Calculated properties

[PBEsol] cubic Cr3GaP [Pm-3m]: elastic constant C44 = 12.53 GPa, maximum spin magnetic moment on a single atom = 1.999 μB, Voigt-Reuss-Hill Poisson ratio ν_VRH = 0.331
[PBE] Ga2S3 [R-3c], +3.6% biaxial strain in the (0001) plane: E(ε) − E(0) = 24.64 meV atom⁻¹, average in-plane stress (σxx + σyy)/2 (tensile > 0) = 5.625 GPa
[LDA] BiSbSe3, free-standing 2D crystal, -1% in-plane biaxial strain: calculated minimum direct band gap = 1.085 eV
[MACE-MPA-0 (machine-learned potential)] orthorhombic GeSi11 [Pmm2], +3% [010] uniaxial strain: lowest optical-branch frequency at the BZ center (negative for an imaginary mode) = 91.91 cm⁻¹
[LDA] monoclinic MnPdOSe [Pm], keeping the CrPdOSe lattice: nearest-neighbor distance averaged over all atoms = 2.054 Å, ⟨d⟩ from the Mn site to its 3 NNs = 1.928 Å
[PBEsol] trigonal V2Sn3S8Se2 [P3m1]: density of states within about 0.4 eV of the Fermi energy = 0.424 states/eV per atom, near-EF spin polarization = 72.24 %, maximum spin magnetic moment on a single atom = 1.204 μB
[PET-OMat-S (machine-learned potential)] SnSi4CGe4 [R3m], at 9 GPa: volume = 18.8 Å³ per atom
[PBEsol] tetragonal Sn2GeSi5 [P-42m]: enthalpy of formation = 0.11 eV per atom
[PBEsol] tetragonal Sr2TiNbO6 [P4/mmm], biaxial ε∥ = +0.5%, (001) plane: calculated E_gap = 0.00 eV
[PBE] monoclinic TiSi2O6 [C2]: hole conductivity effective mass (directional harmonic mean) = 2.637 mₑ
[mBJ] monoclinic PbTe2O5 [P21/c]: calculated minimum direct band gap = 3.446 eV
[AM05] GeZn2O4 [I-42m]: volume = 13.2 Å³ per atom [measured: GeZn2O4 (R-3): volume = 13.41 Å³/atom (diffraction)]
[PBE] orthorhombic Si2CN4 [Aea2]: effective mass of electrons = 1.05 mₑ
[HSE06@PBE] W2MoS4Se2, free-standing 2D crystal, +4% in-plane biaxial strain (remark: doubtful): VBM depth below vacuum = 5.84 eV
[PBE] B2 AgMg [Pm-3m], keeping the AgCd lattice: elastic constant C44 = 42.41 GPa [measured: unstrained AgMg (Pm-3m): C44 = 47.55 GPa (single crystal, 300 K, ultrasonic pulse-echo)]
[PBEsol] orthorhombic HfTiW2Mo2 [Imm2]: volume = 17.2 Å³ per atom
[rigid-ion Morse (force field)] trigonal MgCoO2 [P3m1]: lowest optical-branch frequency at the BZ center (negative for an imaginary mode) = 59.99 cm⁻¹
[PBE] orthorhombic Al4PAs3 [Amm2]: hole conductivity effective mass (directional harmonic mean) = 0.253 mₑ
[GFN1-xTB (tight binding)] monoclinic Sn3Ge4Si3 [Cm], biaxial ε∥ = +0.8%, (100) plane: E(ε) − E(0) = 1.162 meV atom⁻¹, average in-plane stress (σxx + σyy)/2 (tensile > 0) = 0.884 GPa
[MACE-MPA-0 (machine-learned potential)] monoclinic PtCu2 [C2/m]: volume = 13.3 Å³ per atom
[PBEsol] β-FeB [Pnma], +0.8% biaxial strain in the (001) plane: maximum distance from B to its first-shell neighbors = 1.797 Å, out-of-plane strain ε⊥ for the (001) orientation = -0.611 %
[LDA] tetragonal BaCaF2Cl2 [P4mm], under uniaxial strain of +1.6% in the [001] direction, other dimensions fixed: εs = 11.4
[r2SCAN] rhombohedral Cd4ZnS3Se2 [R3m]: effective mass of electrons = 0.13 mₑ
[HSE06@PBE] β-Si3N4, starting from the P63/m structure: calculated E_gap = 5.72 eV [measured: Si3N4 (amorphous): band gap = 5.0 eV (298 K)]
[PBEsol] TaS2, free-standing 2D crystal, +1% in-plane biaxial strain: lowest optical-branch frequency at the BZ center (negative for an imaginary mode) = 221.9 cm⁻¹
[SevenNet-0 (machine-learned potential)] Cd2Ge2N3Cl3 [R3] (remark: without LO-TO splitting): highest Γ-point phonon frequency = 709 cm⁻¹
[WC] cubic Cd3GaN [Pm-3m]: enthalpy of formation = 0.50 eV per atom
[MACE-MPA-0 (machine-learned potential)] Co2PtAl [Pmmm]: volume = 12.8 Å³ per atom
[r2SCAN+rVV10] CuGeO2 [P4/nmm]: density of states within about 0.2 eV of the Fermi energy = 0.257 states/eV per atom
[PBEsol] Sc2InAlN4 [I-4m2], +0.8% biaxial strain in the (100) plane: E(ε) − E(0) = 1.594 meV atom⁻¹, average in-plane stress (σxx + σyy)/2 (tensile > 0) = 3.039 GPa
[LAK] KScTi2O6 [Amm2]: calculated E_gap = 3.10 eV
[SevenNet-0 (machine-learned potential)] cubic CaCdCo4O8 [F-43m], +2% (001) biaxial strain, out-of-plane dimension fixed: E(ε) − E(0) = 1.213 meV atom⁻¹, average in-plane stress (σxx + σyy)/2 (tensile > 0) = 0.061 GPa